Volume: theory against experiment

Mn2Au5 (C2/m). Measurements give 16.67 Å³/atom (diffraction). Calculations give 17.04 Å³/atom with PET-OMat-S (machine-learned potential), 17.04 Å³/atom with DFT (PBE), 16.84 Å³/atom with r2SCAN meta-GGA and 16.39 Å³/atom with DFT (PBEsol).

C16H18Br2N2NiO2S4 (P-1). Measurements give 12.59 Å³/atom (293 K, diffraction). Calculations give 11.8 Å³/atom with r²SCAN+rVV10.

Yb2Sn (P63/mmc). Experiment gives 29.41 Å³/atom (diffraction). Calculations give 28 Å³/atom with r2SCAN meta-GGA.

Na2BeF4 (P21/c). Measurements give 12.51 Å³/atom (diffraction). Calculations give 12.08 Å³/atom with r2SCAN meta-GGA.